{"formula": "body-centered tetragonal In", "xc": "PET-MAD-S 1.6 (machine-learned potential)", "atomic volume [Å3/atom]": 26.0, "experiment": "volume 26.02 Å³/atom (diffraction)"}
{"formula": "cubic Tl6TaNbSe8", "sg": "P-43m, cubic", "xc": "PBE", "atomic volume [Å3/atom]": 32.7}
{"formula": "orthorhombic PtGe", "xc": "PBEsol", "atomic volume [Å3/atom]": 16.2, "experiment": "volume 16.08 Å³/atom (diffraction)"}
{"formula": "hexagonal LaNiSnH2", "sg": "P63/mmc, hexagonal", "xc": "MACE-MPA-0 (machine-learned potential)", "atomic volume [Å3/atom]": 14.9}
{"formula": "monoclinic Na2PdF4", "sg": "P21/c, monoclinic", "xc": "PBEsol", "atomic volume [Å3/atom]": 13.9}
{"formula": "cubic SrHg", "sg": "Pm-3m, cubic", "xc": "PBE", "atomic volume [Å3/atom]": 32.4, "experiment": "volume 30.93 Å³/atom (diffraction)"}
{"formula": "tetragonal Sr2TiNbO6", "sg": "I4/m, tetragonal", "xc": "MACE-MPA-0 (machine-learned potential)", "atomic volume [Å3/atom]": 12.9}
{"formula": "full-Heusler LiIrGa2", "xc": "PBEsol", "atomic volume [Å3/atom]": 13.7, "experiment": "volume 13.53 Å³/atom (diffraction)"}